| Compound | Space group | System | Functional | Remark | Calculated band gap Eg [eV] | expt. |
|---|---|---|---|---|---|---|
| rhombohedral In6GaSb7 | #146 | - | HSE06 hybrid DFT | - | 0.34 | - |
| N | R-3c | - | GW (G0W0@r²SCAN) | - | 13.58 | N2 (Pa-3): optical gap = 8.5 eV (film, 6 K, VUV absorption) |
| stannite Cu2ZnGeSe4 | #121 | under biaxial strain of +2.25% in the (110) plane, other dimensions fixed | DFT (PBEsol) | - | 0.00 | unstrained Cu2ZnGeSe4 (tetragonal): band gap = 1.63 eV |
| ZrSnPt2Se8 | Pm | - | HSE06 hybrid DFT | - | 1.21 | - |
| IrCoPbO6 | P-31m | - | HSE06 hybrid DFT | - | 0.00 | - |
| orthorhombic AlBiTe | #62 | - | HSE06 hybrid DFT | - | 1.53 | - |
| orthorhombic InBr | #63 | - | AM05 | - | 0.92 | band gap = 2.13 eV (an indirect exciton gap, at 2 K, by wavelength-modulated absorption, on a single crystal) |
| GaAl4BP6 | Cm | - | GW (G0W0@PBEsol) | - | 1.80 | - |
| rhombohedral Mg2Hg2Se3Te | #160 | - | r2SCAN meta-GGA | - | 0.00 | - |
| rhombohedral Ti3Mo2 | #166 | - | HSE06 hybrid DFT | - | 0.00 | - |
| rhombohedral Co4Al3Si | #146 | - | HSE06 hybrid DFT | - | 0.00 | - |
| trigonal Fe7RhNi2 | #156 | - | DFT-LDA | doubtful | 0.00 | - |
| cubic Mg2SnSe4 | #227 | (001) plane strained biaxially by -0.8% | MN15 | - | 2.04 | - |
| monoclinic CoPSe | #14 | (100) plane strained biaxially by +2.4% | HSE06 hybrid DFT | - | 0.81 | - |
| tetragonal AgInMnTe2 | #119 | - | DFT-LDA | - | 0.34 | - |
| tetragonal WPd6Ga | #123 | under biaxial strain of +2% in the (100) plane, other dimensions fixed | DFT-LDA | - | 0.00 | - |
| tetragonal CsTlMnCl4Br2 | #119 | - | DD-r²SCANH | - | 2.08 | - |
| orthorhombic ZrRuSi | #62 | -1.2% strain applied along the [001] axis | r²SCAN+SOC | - | 0.00 | unstrained ZrRuSi (Fe2P type, P-62m): band gap = 0 eV (a metal, no gap) |
| Rb2MoF6 | P-3m1 | - | HSE12s | doubtful: the cells may be in different spin or electronic states, so their differences needn't come from the stated change | 2.34 | - |
| monoclinic Mg2HgZnS4 | #8 | - | TASK | - | 2.61 | - |
| tetragonal MgPbSe2 | #122 | - | HSE06 hybrid DFT | - | 1.64 | - |
| cubic HfSiO4 | #216 | - | HSE06 hybrid DFT | - | 6.30 | HfSiO4 (amorphous): band gap = 6.0 eV |
| tetragonal CsAuSe2 | #127 | P = 2 GPa | evGW0@r²SCAN | - | 2.18 | - |
| monoclinic ZrSnS2Se2 | #8 | (010) plane strained biaxially by -1.5% | r²SCANh | - | 0.73 | - |